DFT results

Calculations on MgPbSSe in R3m with HSE06@PBE yield a computed smallest direct gap of 2.766 eV. Calculations on HfSiO4 in I-4m2 with PBEsol yield a static dielectric constant of 15.8. In the lab, HfSiO4 (amorphous) shows a static permittivity of 11. Calculations on Al2GaB3N6 in P3m1 (+4.5% shear, axes [11-20] and [1-100]) with GW (G0W0 from PBE) yield a computed smallest direct gap of 5.073 eV. With vdW-DF-cx, we obtain for Co2NiSi6 in C2/m (Immm order) a density of states within about 0.4 eV of the Fermi level of 0.232 states/eV per atom. Calculations on VHf2N3 in I4/mmm with PBE yield a spin polarisation near the Fermi level of 23.44 % and a largest spin moment on one atom of 1.228 μB. Calculations on MoCaSr2O6 in I4/m with r2SCAN+D3(BJ) yield a formation energy of -2.97 eV per atom. With PET-OMat-S (machine-learned potential), we obtain for LiFeS2 in C2/m (-1.5% biaxial strain in the (001) plane) an energy relative to the unstrained cell of 4.148 meV/atom and a mean in-plane stress, positive in tension of -3.155 GPa. With HSE06@PBE, we obtain for ordered InGa0.5Al0.5S3 in P-6m2 (under 0.5 GPa) a computed band gap of 1.05 eV. Calculations on ordered PbZr0.5Ti0.5O3 in Pmm2 with LDA yield a volume of 13.2 Å³ per atom. With GLLB-SC, we obtain for ordered Sc0.75Al0.25N in C2/m a computed band gap of 1.69 eV. Calculations on AgLi2 in P6/mmm with PET-MAD-S 1.6 (machine-learned potential) yield a formation energy of -0.14 eV per atom. With LAK, we obtain for AlB3Sb4 in C2/m (remark: doubtful: it includes the strain energy of another functional's geometry) a formation energy of 0.43 eV per atom. With LDA, we obtain for a 2D sheet of ordered W0.5Mo0.5O3 (in-plane strain: +2.4%, biaxial) (remark: doubtful) an electron affinity of 6.68 eV. Calculations on δ3-MoN with LDA yield a density of states within about 0.4 eV of the Fermi level of 0.394 states/eV per atom. With PBEsol, we obtain for Cr3Ru3P2 in Pm (-1% biaxial strain in the (010) plane) a density of states within about 0.2 eV of the Fermi level of 0.797 states/eV per atom, an energy relative to the unstrained cell of 3.433 meV/atom and a mean in-plane stress, positive in tension of -4.435 GPa. Calculations on a sheet of GeSb2Te4 with PBEsol yield an ionization potential of 4.85 eV. With r2SCAN, we obtain for FeCo in P2/c a density of states within about 0.2 eV of the Fermi level of 0.575 states/eV per atom, a spin polarisation near the Fermi level of -54.83 % and a largest spin moment on one atom of 2.778 μB. In the lab, FeCo (Pm-3m) shows an ordered moment of 2.8 μB (for Fe, ordered alloy, approximate, neutron diffraction and magnetization). With PBE, we obtain for a 2D sheet of SnNbSe2Te2 a lattice constant a of 3.752 Å, a lattice constant b of 7.220 Å, a mean distance to the nearest neighbour of 2.694 Å, a height between the outermost atoms of 3.277 Å, a shortest distance from Se to its first shell of neighbours of 2.490 Å and a longest distance from Se to its first shell of neighbours of 2.572 Å. With GW (G0W0 from LDA), we obtain for 3C-SiC (uniaxial strain ε = -1.5% along [001]) a computed band gap of 2.06 eV. Experimentally, unstrained SiC (3C, F-43m) has a band gap of 2.3 eV (indirect). With HSE06@PBE, we obtain for PbZnS2 in P3m1 a computed band gap of 1.38 eV. Calculations on MgGeN2 in P3m1 with PBEsol yield a computed smallest direct gap of 0.191 eV. In the lab, MgGeN2 (Pna21) shows a band gap of 4.28 eV (film, optical transmittance). With PET-OMat-S (machine-learned potential), we obtain for MgCdZn3Te5 in R3m a formation energy of -0.54 eV per atom. With rev-vdW-DF2, we obtain for h-BN in P63/mmc (started as P63/mmc) a volume of 8.9 Å³ per atom. In experiments on it, the volume is 9.04 Å³/atom (diffraction). Calculations on GaLuO3 in P63/mmc (uniaxial strain ε = -3.6% along [1-100]) with MACE-MPA-0+D3(BJ) (machine-learned potential) yield a lowest optical phonon at the zone centre (negative if imaginary) of 72.07 cm⁻¹. With PBE, we obtain for SnCdRb2Br6 in P4/mmm a formation energy of -1.28 eV per atom. With r2SCAN, we obtain for TiBiO3 in Pm-3m (under 4 GPa) a volume of 12.0 Å³ per atom. Calculations on HfOS in P213 with PBEsol yield a lattice constant a of 5.629 Å, a density of 8.435 g/cm³, a mean distance to the nearest neighbour of 2.224 Å, a shortest distance from Hf to its first shell of neighbours of 2.056 Å and a longest distance from Hf to its first shell of neighbours of 2.056 Å. In experiments on it, a = 5.682 Å (single crystal, X-ray diffraction). With MACE-MPA-0 (machine-learned potential), we obtain for InB5N2Sb4 in P3m1 a lowest optical phonon at the zone centre (negative if imaginary) of -358.9 cm⁻¹. With r2SCAN+SOC, we obtain for TiPbO3 in Pm-3m (at the lattice parameters of PbHfO3) a computed band gap of 2.00 eV. With PBE, we obtain for AgLi7O4 in P-43m a formation energy of -1.53 eV per atom. With r2SCAN, we obtain for Sr2TiRuO6 in P4/mmm (at 10 GPa) a net magnetic moment of 0.20 μB per atom. With LDA, we obtain for InCu2ScO4 in P-3m1 ((0001)-plane biaxial strain: +2%, cell clamped out of plane) an energy relative to the unstrained cell of 8.330 meV/atom and a mean in-plane stress, positive in tension of 5.387 GPa.